Simulation summary

crystal; space group; system; functional; cell volume per atom [Å^3/atom]; experiment
In2SeS; #8; Cm order with 50% unlike pairs; PBE+D3(BJ); 27.8; -
alpha-lithium nitride; -; -0.5% uniaxial strain along [0001]; DFT (PBEsol); 10.8; unstrained Li3N (P6/mmm): volume = 11.36 Å³/atom (diffraction)
Fe3Sc2Ge5; #72; -; DFT (PBE); 15.3; -
SnWO4; #123; -; DFT (PBE); 10.8; SnWO4 (Pnna): volume = 13.65 Å³/atom (diffraction)
Sn2SiGeO8; #1; -1.6% biaxial strain in the (010) plane; PET-MAD-S 1.6 (machine-learned potential); 17.6; -
Mn4MgS6; #148; -2.4% biaxial strain in the (0001) plane; DFT (PBEsol); 14.7; -
rock-salt SnSe; Fm-3m; -; r2SCAN meta-GGA; 27.2; volume = 27.27 Å³/atom (diffraction)
hexagonal GST; -; -; rev-vdW-DF2; 30.1; -